Task: estimate the PET-OMat-S (machine-learned potential) result for rhombohedral ZnNiAgLa [R3m, No. 160].
Answer: K0 69 GPa

Q: What does hybrid DFT (HSE06) give for rock-salt ScN ((110) plane strained biaxially by -3%)?
A: The lowest zone-center optical phonon frequency (negative if imaginary) is 309.9 cm-1.

Q: What does hybrid DFT (HSE06) give for hexagonal ZrScN [P-6m2, No. 187] ((11-20) plane strained biaxially by +0.75%)?
A: The mean atomic volume is 16.0 A^3/atom.

Q: What does PET-OMat-S (machine-learned potential) give for monoclinic Ga2InPAs2 [Cm, No. 8] (remark: without LO-TO splitting)?
A: The maximum zone-center phonon frequency (no LO-TO splitting) is 331 cm-1.

Q: What does EAM (force field) give for Ta3Ni [Pm-3n]?
A: The vL (polycrystal) is 3.554 km s⁻¹, the aggregate shear-wave velocity VS is 1.608 km s⁻¹ and the Debye temperature (elastic) is 211.8 K.

Task: estimate the DFT (r2SCAN) result for tetragonal ZnLaGe [P4/nmm, No. 129].
Answer: bulk resistivity × MFP, c direction 36.18 10⁻¹⁶ Ω m²

Task: estimate the SevenNet-l3i5 (machine-learned potential) result for tetragonal Sn2InPdBa [I4mm, No. 107].
Answer: K0 56 GPa

Task: estimate the vdW-DF2 result for trigonal PtV3S3Se5 [P3m1, No. 156].
Answer: enthalpy of formation -0.65 eV/atom

Q: What does B3PW91 give for rocksaline MoMgN2 (under 3 GPa)?
A: The theoretical minimum direct band gap is 2.802 eV.

Q: What does hybrid DFT (HSE06) give for monoclinic Al3GaAs2PSb [Pm, No. 6] ((001) plane strained biaxially by +1%)?
A: The theoretical bandgap is 0.94 eV.

Task: estimate the rVV10 result for Sn3S5Se [P31m] (-1.5% biaxial strain in the (0001) plane).
Answer: lowest zone-center optical phonon frequency (negative if imaginary) 60.18 cm-1

Q: What does hybrid DFT (HSE06) give for In2Al4P3Sb3 [P3m1] (-1% biaxial strain in the (11-20) plane)?
A: The mean atomic volume is 26.1 A^3/atom.

Q: What does vdW-DF-C09 give for triclinic CdCu2GeSe2S2 [P1, No. 1]?
A: The mean atomic volume is 21.4 A^3/atom.

Task: estimate the rVV10 result for triclinic Hf2S4Br3Cl [P1, No. 1].
Answer: theoretical bandgap 1.59 eV

Q: What does optB88-vdW give for hexagonal InMo4B2P [P-6m2, No. 187]?
A: The density of states N(E) averaged over approximately EF ± 0.2 eV is 0.504 states/eV per atom.

Task: estimate the hybrid DFT (HSE06) result for V3TaN [Pm-3m].
Answer: mean atomic volume 12.4 A^3/atom

Task: estimate the PBEsol+DMFT result for tetragonal Mn3HfP2 [I4mm, No. 107] (constrained to the HfTi3P2 lattice).
Answer: largest long-lived d-shell local moment in the paramagnetic state 3.446 μB and maximum instantaneous local moment of a d shell 3.619 μB

Q: What does HSEsol give for tetragonal Sn3Mn4Ca4Ge [I4mm, No. 107] (constrained to the Sr4Mn4Sn3Ge lattice)?
A: The magnetization M is 1.60 Bohr magnetons per atom.

Q: What does OFR2 give for orthorhombic Au2Pd3Zr [Cmmm, No. 65] (+2% (001) biaxial strain, out-of-plane dimension fixed)?
A: The density of states N(E) averaged over approximately EF ± 0.2 eV is 0.346 states/eV per atom, the E_strain is 14.25 meV per atom and the mean in-plane stress σ∥ (positive = tensile) is 6.804 GPa.

Q: What does hybrid DFT (HSE06) give for monoclinic AlWO4 [C2/m, No. 12]?
A: The length of lattice vector a is 9.097 Å, the b is 5.707 Å, the c is 4.552 Å, the mass density is 7.730 g cm⁻³, the average nearest-neighbour interatomic distance is 1.897 Å and the cell angle beta (conventional cell) is 92.38 °.
In experiments on it, a = 9.069, b = 5.705, c = 4.541 Å (X-ray diffraction, on the paper's own axes) and the density is 7.69 g/cm³ (single crystal).

Q: What does SevenNet-0 (machine-learned potential) give for hexagonal InAuTi4C2 [P-6m2, No. 187] (remark: without LO-TO splitting)?
A: The maximum zone-center phonon frequency (no LO-TO splitting) is 499 cm-1.

Task: estimate the PBEsol+SOC result for tetragonal PtCr [P4/mmm, No. 123] (remark: not the ground state).
Answer: theoretical bandgap 0.00 eV

Q: What does DFT (LDA) give for tetragonal ZnPd2MgBa [I-4m2, No. 119]?
A: The density of states N(E) averaged over approximately EF ± 0.2 eV is 0.370 states/eV per atom.

Q: What does hybrid DFT (HSE06) give for orthorhombic Mg2BaSeS2 [Immm, No. 71]?
A: The length of lattice vector a is 4.126 Å, the b is 5.263 Å, the c is 13.30 Å, the mass density is 3.782 g cm⁻³, the average nearest-neighbour interatomic distance is 2.654 Å and the mean S–neighbor distance (2 nearest neighbors) is 2.494 Å.